How well do first-principles methods describe KAuSe5 (Ibam)?

Volume: lab: 28.57 Å³/atom (diffraction) | calculated: r²SCAN+rVV10 28.3 Å³/atom